crystal	symmetry	system	method	remark	result	experimental value
zircon (ZrSiO$_4$)	-	uniaxial strain ∥ [001]: +0.75%	WC	doubtful: the differences between the cells may be largely numerical noise or rounding	m$_h$* (harmonic average over directions) 2.132 m_0	-
Al2PAs	R3m	-	revTPSS	-	volume 21.7 Å³ per atom	-
SnSiGe$_2$	C2/m, #12	ε$_{biax}$ = +2% in the (001) plane	PET-OMat-S (machine-learned potential)	-	strain energy 6.781 meV atom⁻¹; direction-averaged in-plane stress σ$_{ip}$ (positive for tension) 2.063 GPa	-
K$_2$TaNbO$_6$	Pm, #6	ε$_{biax}$ = -1.5% in the (001) plane	DFT (PBEsol)	without LO-TO splitting	highest optical phonon frequency at Γ 835 cm⁻¹	-
Al$_2$SeS	-	2D slab	DFT (PBEsol)	doubtful	mean nearest-neighbour distance 2.384 Å	-
CsBSe$_3$	P2$_1$/c, #14	uniaxial strain ∥ [010]: -2%	DFT (PBEsol)	-	unit-cell parameter a 7.586 Å; lattice parameter b 12.43 Å; unit-cell parameter c 6.182 Å; D$_{calc}$ 4.491 g/cm3; mean nearest-neighbour distance 2.358 Å; shortest Cs–X distance (X in the first shell) 3.588 Å	CsBSe3 (P21/c): a = 7.57, b = 12.791, c = 6.171 Å (X-ray diffraction, on the paper's own axes)
CoFe3B4	Pm	-2.4% biaxial strain in the (010) plane	DFT (PBE)	-	largest B–ligand distance in the first coordination shell 1.831 Å; out-of-plane strain normal to (010) 2.720 %	-
CdZn3O4	I-42m	on the lattice of MgZn3O4	DFT (PBEsol)	doubtful: the gap is so narrow that the bands may be inverted	m$_h$* (harmonic average over directions) 0.174 m_0	-
ZrHfInC	P$\bar{6}$m2, #187	-	DFT (LDA)	doubtful: it includes the strain energy of another functional's geometry	formation energy from the elements -0.80 eV atom⁻¹	-
Hf$_2$SeTe$_3$	P3m1, #156	-	PBE+D3(BJ)	-	volume 27.9 Å³ per atom	-
SiC	R$\bar{3}$m, #166	-	PBE+D3	-	calculated minimum direct energy gap 1.878 eV	SiC (cubic, F-43m): smallest direct gap 6.0 eV (300 K)
TaWCo$_6$	P4/mmm, #123	-	EAM (force field)	-	modulus of rigidity (Hill average) 53.57 GPa; isotropic Young's modulus in the Voigt–Reuss–Hill (VRH) scheme 148.3 GPa; elastic constant C$_{11}$ 234.8 GPa; elastic constant C$_{12}$ 193.1 GPa; elastic constant C$_{13}$ 207.8 GPa; elastic constant C$_{33}$ 232.8 GPa	-